First-principles data

Pb4Hg3InNa8 (space group P-6m2, #187) by PBE → formation enthalpy -0.16 eV/atom
Ni6SbTe2 (space group I4mm, #107) by r2SCAN (remark: doubtful: it includes the strain energy of another functional's geometry) → formation enthalpy -0.14 eV/atom
ordered In0.5Ga1.5O3 (space group Cm, #8) by PBEsol (remark: doubtful: it includes the strain energy of another functional's geometry) → formation enthalpy -1.75 eV/atom
ScAlBN3 (space group P-3m1) by rVV10 → formation enthalpy -0.32 eV/atom
PbGe3Se4 (space group Cm, #8) by r2SCAN (remark: doubtful: it includes the strain energy of another functional's geometry) → formation enthalpy -0.27 eV/atom
diphosphorus trisulfide (P2S3) (space group P2_1/c, #14) by PET-OMAD-S (machine-learned potential) (remark: doubtful: it includes the strain energy of another functional's geometry) → formation enthalpy -0.09 eV/atom [measured: P2S3 (phase not stated): formation enthalpy = -19.2 kcal/mol (relative to white phosphorus)]
AlFeBi2O6 (space group R3, #146) by PBE → formation enthalpy -1.61 eV/atom
CoTi (space group R-3m, #166) by revTPSS (remark: doubtful: it includes the strain energy of another functional's geometry) → formation enthalpy -0.04 eV/atom [measured: CoTi (Pm-3m): formation enthalpy = -82.6 kJ/mol (298 K, direct synthesis calorimetry)]
Ga3In4As7 (space group R3m, #160), R3m-ordered, unlike-pair fraction 14% by PET-OMAD-S+D3(BJ) (machine-learned potential) → formation enthalpy -0.16 eV/atom
InBSb2 (space group Pmma) by MACE-MPA-0 (machine-learned potential) (remark: doubtful: it includes the strain energy of another functional's geometry) → formation enthalpy 0.46 eV/atom
ordered ReSe1.5Te0.5, isolated sheet by LDA (remark: doubtful: it includes the strain energy of another functional's geometry) → formation enthalpy -0.10 eV/atom
Ag2Mg3Li3 (space group Amm2, #38) by PBE+D4 (remark: doubtful: it includes the strain energy of another functional's geometry) → formation enthalpy -0.11 eV/atom
Ga3ScAl2N6 (space group P31m) by PET-MAD-S 1.6 (machine-learned potential) → formation enthalpy -1.19 eV/atom
Al2AsSb (space group P3m1) by MACE-MPA-0 (machine-learned potential) → formation enthalpy -0.29 eV/atom
WTiCs2Cl6 (space group P-3m1, #164) by r2SCAN (remark: doubtful: it includes the strain energy of another functional's geometry) → formation enthalpy -1.53 eV/atom
WSSe, sheet by PBE → formation enthalpy -0.44 eV/atom
willemite-II Si3N4 (space group I-43d) by PBEsol → formation enthalpy -1.19 eV/atom [measured: Si3N4 (phase not stated): formation enthalpy = -787.8 kJ/mol (298.15 K)]
TiZr2NbN4 (space group Cmmm) by PBEsol → formation enthalpy -1.74 eV/atom
NbFeCaPbO6 (space group F-43m, #216) by PBE (remark: not the ground state) → formation enthalpy -2.04 eV/atom
Pb3SiC2 (space group P3m1, #156) by LDA (remark: doubtful: it includes the strain energy of another functional's geometry) → formation enthalpy 0.60 eV/atom
ZnPbSe2 (space group P-6m2, #187) by r²SCAN+rVV10 → formation enthalpy -0.48 eV/atom
ZrBaGe2O7 (space group Imma, #74) by LAK (remark: doubtful: it includes the strain energy of another functional's geometry) → formation enthalpy -2.48 eV/atom
LiInO (space group P4/mmm, #123) by PBE → formation enthalpy -1.12 eV/atom
ordered Hg0.75Zn0.25 (space group Fm-3m, #225) by PBE (remark: doubtful: it includes the strain energy of another functional's geometry) → formation enthalpy 0.15 eV/atom
TiZr2O6 (space group P-3m1, #164) by PBE → formation enthalpy -3.13 eV/atom
MoNaO2 (space group R-3m, #166) by PBEsol → formation enthalpy -1.73 eV/atom
tetratin triphosphide (Sn4P3) (space group R-3m, #166) by r²SCAN+rVV10 (remark: doubtful: it includes the strain energy of another functional's geometry) → formation enthalpy -0.04 eV/atom
Al2LaBaGe2 (space group Pmm2, #25) by PBE → formation enthalpy -0.55 eV/atom
NbMoO5 (space group I4mm) by PBEsol → formation enthalpy -2.19 eV/atom
Ga7N4P3 (space group R3m, #160) by PET-MAD-S 1.6 (machine-learned potential) → formation enthalpy -0.35 eV/atom
ordered Sn0.2Si0.8C (space group P3m1, #156) by r2SCAN → formation enthalpy -0.02 eV/atom
SnPbBa2O6 (space group P4/mmm, #123) by PBE (remark: doubtful: it includes the strain energy of another functional's geometry) → formation enthalpy -1.92 eV/atom